Q: What does r2SCAN meta-GGA give for Sn2Ru (I4/mcm) (at 20 GPa)?
A: The atomic volume is 18 A^3/atom.
Experiment gives Sn2Ru (I4/mcm) at ambient pressure a volume of 19.37 Å³/atom (diffraction).

Task: estimate the DFT (PBEsol) result for WV4CN4 (P3m1).
Answer: ρ 8.494 g/cc, average nearest-neighbor distance 2.069 Å, cell length a 2.772 Å, c lattice constant 13.38 Å and avg. NN distance at the V site (6 neighbors) 2.080 Å

Q: What does DFT (PBEsol) give for Zn2SrSb2 (P-3m1)?
A: The atomic volume is 26 A^3/atom.
In experiments on it, the volume is 27.06 Å³/atom (diffraction).

Task: estimate the Tersoff (force field) result for ordered Si0.5Ge0.5 (Cm) (+1.6% equibiaxial strain in (001), other strain components zero).
Answer: elastic strain energy 7.173 meV/atom and ⟨σ_∥⟩ (tension positive) 3.260 GPa

Q: What does DFT (PBE) give for a freestanding sheet of PbSnSSe (isotropic in-plane strain of +0.75%)?
A: The calculated minimum direct energy gap is 0.981 eV.

Task: estimate the DFT (PBE) result for Zr2Au3In3 (Amm2).
Answer: atomic volume 21 A^3/atom

Task: estimate the DFT (PBE) result for CuAgCl2 (R3m) (at 6 GPa).
Answer: ΔV/V_0 -13.93 %

Q: What does DFT (PBE) give for ordered Mg2Sn0.5Si0.5O4 (P2/m)?
A: The atomic volume is 10 A^3/atom.

Task: estimate the DFT-LDA result for VWSe4 (P-6m2).
Answer: density of states N(E) averaged over approximately E_F ± 0.2 eV 0.397 states/eV per atom, electron spin polarization in an energy window around E_F -16.95 % and max. atomic spin moment m_s 0.635 μ_B

Q: What does DFT (PBE) give for Co5Pt3Si8 (Cm)?
A: The mean first-shell distance ⟨R⟩ for the Co site is 2.513 Å.

Q: What does DFT (PBE) give for ordered Cd0.75Zn0.25S (P3m1) (+2.4% equibiaxial strain in (0001), other strain components zero)?
A: The calculated bandgap is 1.3 eV.

Task: estimate the EAM (force field) result for Mo2W (Fmmm) (under uniaxial strain of +2% in the [001] direction, other dimensions fixed).
Answer: elastic strain energy 8.821 meV/atom and tension-positive uniaxial stress 8.789 GPa